DFT results

MgPt2Al (P4/mmm) by r²SCAN → a 2.907 Å, c-axis lattice parameter 7.075 Å, crystallographic density D_x 12.26 g/cm3, average nearest-neighbor distance 2.659 Å, shortest Mg–neighbor distance in the first coordination shell 2.826 Å, distance from magnesium to the furthest atom in its first coordination sphere 2.907 Å
Li3POSe3 (Cm) by HSE06 → computed direct band gap 3.548 eV
Mn2Fe3Co2Pt (C2/m), +3.6% uniaxial strain along [001], other dimensions held by PBEsol → magnetization M 2.24 μ_B/atom
Mo7Ni (Im-3m) by HSE06 (remark: without LO-TO splitting) → top zone-centre optical mode 278 1/cm
Sc6MnZnN2 (R32) by r²SCAN → a 6.237 Å, c-axis lattice parameter 15.35 Å, crystallographic density D_x 4.027 g/cm3, average nearest-neighbor distance 2.352 Å
Zn3N2 (Fmmm) by r²SCAN → computed VBM–CBM gap 0.00 eV; vs measured: Zn3N2 (cubic anti-bixbyite, Ia-3): band gap = 1.15 eV (film, optical transmittance and reflectance)
Cu2CaSiSSe3 (Cm) by PBEsol → polycrystalline shear modulus in the Voigt-Reuss-Hill approximation 14.41 GPa, modulus of elasticity (Hill average) 40.05 GPa, Poisson's ratio ν_H in the Hill approximation 0.389, longitudinal wave speed c_L in a polycrystal 4.218 km s⁻¹, polycrystalline transverse sound velocity 1.796 km s⁻¹
Rh4CuZnGa2 (P4/mmm) by PET-MAD-S 1.6 (machine-learned potential) (remark: without LO-TO splitting) → top zone-centre optical mode 257 1/cm
Sr4Hf4O11 (Amm2) by PBEsol (remark: doubtful: two programs disagree under PBEsol) → formation energy from the elements -3.33 eV atom⁻¹
Rb3CrO4 (I-42m) by LDA+U → magnetization M 0.12 μ_B/atom
CdHgV2O6 (P1), ordered, space group P1, 50% unlike pairs by PET-OMat-S (machine-learned potential) → V/N 19.9 Å3/atom
Hf2TiPd2Ni2Sb4 (Pm) by SCAN (remark: doubtful: it includes the strain energy of another functional's geometry) → formation energy from the elements -0.60 eV atom⁻¹
Mg2ZnSnSe4 (Pmm2) by HSE06 → computed VBM–CBM gap 0.00 eV
S (P3221), at 0.5 GPa by rev-vdW-DF2 → directionally averaged hole effective mass (harmonic mean) 1.484 m0
SiSe (Fm-3m) by RPA@r2SCAN → formation energy from the elements 0.12 eV atom⁻¹
B3 BeSe by GFN1-xTB (tight binding) → V/N 17.0 Å3/atom
ZnS2C2Se6F6 (R-3), under 8 GPa by rev-vdW-DF2 → V/N 15.6 Å3/atom
VMoF6 (I4/mmm) by PBEsol → computed VBM–CBM gap 0.00 eV
AlPt2Cu5 (C2/m) by PBEsol → V/N 12.7 Å3/atom
Y2PtZn (P4/mmm) by HISS → DOS within ~0.2 eV of E_F 0.453 states/eV per atom, mean carrier speed at the Fermi energy 5.764 10⁵ m/s, polycrystalline shear modulus in the Voigt-Reuss-Hill approximation 43.43 GPa, modulus of elasticity (Hill average) 111.8 GPa, elastic tensor component C11 148.8 GPa, elastic tensor component C12 60.14 GPa
C17H22B10 (P-1), under 2 GPa by r2SCAN+D3(BJ)-ATM → electron band mass 3.53 m0
Au3PSe4 (Pmn2_1) by r²SCAN → electron band mass 0.44 m0
Cr8Ir (I4/mmm), uniaxial strain ε = +3% along [001] by r²SCAN → DOS within ~0.2 eV of E_F 0.956 states/eV per atom, axial stress under uniaxial loading (tensile positive) 11.74 GPa
EuMg2La (Fm-3m) by r²SCAN → formation energy from the elements -0.11 eV atom⁻¹
Sr2NCl (R-3m), lattice fixed to that of Ca2NCl by r²SCAN → softest optical mode frequency at q = 0 (negative if unstable) 144.2 1/cm
TlNiAlF6 (P312) by r²SCAN → crystallographic density D_x 4.885 g/cm3, average nearest-neighbor distance 1.945 Å, a 5.113 Å, c-axis lattice parameter 6.066 Å, Al-site bond length averaged over the 6 nearest neighbours 1.818 Å
Co2FeB2 (P4/mbm) by SevenNet-0 (machine-learned potential) → formation energy from the elements -0.32 eV atom⁻¹
Rh4Sb4SeS3 (R3), +3% (0001) biaxial strain by SCAN+rVV10 → directionally averaged hole effective mass (harmonic mean) 0.380 m0
Sr4CaO5 (I4/m) by rigid-ion Morse (force field) → polycrystalline shear modulus in the Voigt-Reuss-Hill approximation 44.96 GPa, modulus of elasticity (Hill average) 114.1 GPa, elastic tensor component C11 167.6 GPa, elastic tensor component C12 48.16 GPa, elastic tensor component C13 31.17 GPa, elastic tensor component C33 182.4 GPa
Ta3WTi2C6 (P-3m1), +1% strain along [11-20], no Poisson relaxation by HSE06 → computed VBM–CBM gap 0.00 eV
YAu4Mg2 (I4/mmm) by r²SCAN → DOS within ~0.2 eV of E_F 0.420 states/eV per atom
MoNi7 (P-6m2) by HSE06 → DOS within ~0.2 eV of E_F 0.545 states/eV per atom, polycrystalline shear modulus in the Voigt-Reuss-Hill approximation 82.28 GPa, modulus of elasticity (Hill average) 220.8 GPa, elastic tensor component C11 362.8 GPa, elastic tensor component C12 184.2 GPa, elastic tensor component C13 147.8 GPa